Calculated properties

## ZnAlSbS (space group R3m), (11-20) surface
r2SCAN+rVV10 results
surface energy: 0.48 J/m²

## AgC$_{6}$F$_{5}$ (space group P-1), B$_\text{C}$ defect
the study of a defect (r2SCAN+rVV10, against HSE06's band edges) results
defect's formation energy in mid-gap, under the growth that favours it: 4.03 eV

## Sr3Nb2O7 (space group Cmcm)
r2SCAN results
density: 5.55 g/cm³
energy above competing phases: 11 meV/atom
cohesive energy: 6.25 eV/atom
states at Fermi level: 0.22 per eV per atom

## Bi$_{3}$Ba$_{2}$ (space group Immm)
r2SCAN results
volume: 39.4 Å³ per atom
observed: volume 38.43 Å³/atom (293 K, diffraction)